First-principles data

## ordered InP<sub>0.25</sub>As<sub>0.75</sub> (space group R3m)
r²SCAN results
volume per atom: 27.8 Å^3/atom

## Fe<sub>3</sub>MnNi<sub>12</sub> (space group P4/mmm), +1.6% equibiaxial strain in (001)
GGA-PBEsol results
volume per atom: 10.8 Å^3/atom

## spinel MgRh2O4 (space group Fd-3m), -1% uniaxial strain along [001]
GGA-PBEsol results
volume per atom: 11.0 Å^3/atom
measured: unstrained MgRh2O4 (Fd-3m): volume = 11.08 Å³/atom (diffraction)

## LaNaS<sub>6</sub>Ti<sub>2</sub> (space group P4/mmm)
MACE-MPA-0 (machine-learned potential) results
volume per atom: 21.4 Å^3/atom

## Na2O (space group Pn-3m)
r²SCAN results
volume per atom: 20.7 Å^3/atom
measured: Na2O (Fm-3m): volume = 14.25 Å³/atom (diffraction)

## hexagonal yttrium oxysulfide
SevenNet-0 (machine-learned potential) results
volume per atom: 16.8 Å^3/atom

## Sc2InGaO6 (space group R3)
SevenNet-l3i5 (machine-learned potential) results
volume per atom: 11.8 Å^3/atom

## CsRbZrF6 (space group P-3m1), +1.5% uniaxial strain along [1-100]
GGA-PBEsol results
volume per atom: 18.4 Å^3/atom

## α-O<sub>4</sub>Sr<sub>2</sub>V (space group I4/mmm), +1.5% equibiaxial strain in (110)
r²SCAN results
volume per atom: 13.4 Å^3/atom
measured: unstrained O4Sr2V (I4/mmm): volume = 13.22 Å³/atom (diffraction)

## AgCuInSn (space group Pm), uniaxial strain ∥ [001]: -1%
PET-OMAD-S (machine-learned potential) results
volume per atom: 19.4 Å^3/atom

## SSeSn (space group P6<sub>3</sub>mc)
PBE+D3(BJ) results
volume per atom: 22.8 Å^3/atom

## platinum (Pt)
r²SCAN results
volume per atom: 15.4 Å^3/atom
measured: volume = 15.09 Å³/atom (diffraction)

## AlIn<sub>2</sub>O<sub>6</sub>Sc (space group P4/mmm)
MACE-MPA-0 (machine-learned potential) results
volume per atom: 12.0 Å^3/atom

## HfO<sub>6</sub>Sr<sub>2</sub>Zr (space group I4/m)
GGA-PBE results
volume per atom: 14.1 Å^3/atom

## ordered Sn<sub>0.2</sub>Si<sub>0.8</sub>C (space group R3m), -0.5% equibiaxial strain in (0001)
GFN1-xTB (tight binding) results
volume per atom: 11.6 Å^3/atom

## MgSr (space group Pm-3m), at p = 2 GPa
GGA-PBE results
volume per atom: 33.6 Å^3/atom

## SnO2 (space group I4/m), -0.8% uniaxial strain along [001]
GGA-PBE results
volume per atom: 15.7 Å^3/atom
measured: unstrained SnO2 (P42/mnm): volume = 11.92 Å³/atom (diffraction)

## HfZr2TiO8 (space group P-4m2)
PET-MAD-S 1.6 (machine-learned potential) results
volume per atom: 10.9 Å^3/atom

## cadmium germanium nitride (CdGeN<sub>2</sub>) (space group P3m1), +3% equibiaxial strain in (10-10)
DFT-LDA results
volume per atom: 13.7 Å^3/atom

## PbTe<sub>2</sub>Zn (space group R-3m)
CHGNet 0.3.0 (machine-learned potential) results
volume per atom: 29.4 Å^3/atom

## bismuth oxychloride (BiOCl) (space group Pnma)
DFT-LDA results
volume per atom: 18.3 Å^3/atom
measured: BiOCl (P4/nmm): volume = 18.49 Å³/atom (293 K, diffraction)

## defect chalcopyrite HgGa2Se4 (space group I-4)
GGA-PBE results
volume per atom: 27.3 Å^3/atom

## L12 Co<sub>3</sub>Ta
EAM (force field) results
volume per atom: 12.3 Å^3/atom
measured: volume = 12.36 Å³/atom (diffraction)

## 4H-germanium (space group P6<sub>3</sub>/mmc)
GFN1-xTB (tight binding) results
volume per atom: 24.4 Å^3/atom
measured: Ge (Fd-3m): volume = 22.64 Å³/atom (298 K, diffraction)

## α-lithium aluminate (space group R-3m), +2% equibiaxial strain in (0001)
r²SCAN+D4 results
volume per atom: 8.2 Å^3/atom
measured: unstrained LiAlO2 (P41212): volume = 10.52 Å³/atom (diffraction)

## C<sub>4</sub>Ta<sub>3</sub>Zr (space group Pmmm)
GGA-PBE results
volume per atom: 11.6 Å^3/atom

## B<sub>6</sub>N<sub>5</sub>Sb (space group P-62m)
rev-vdW-DF2 results
volume per atom: 10.9 Å^3/atom

## Ni<sub>3</sub>Pd (space group R-3m), spin-polarized, FM
GGA-PBE results
volume per atom: 12.2 Å^3/atom

## AlAs<sub>6</sub>Ga<sub>7</sub>Sb<sub>2</sub> (space group R3)
PET-OMAD-S (machine-learned potential) results
volume per atom: 22.1 Å^3/atom

## GeTi3O8 (space group C2)
rigid-ion Morse (force field) results
volume per atom: 22.6 Å^3/atom

## magnesium silicon arsenide (MgSiAs<sub>2</sub>) (space group R-3m)
GGA-PBE results
volume per atom: 19.3 Å^3/atom

## Na2CeTe2F (space group Cmmm)
GGA-PBE results
volume per atom: 31.9 Å^3/atom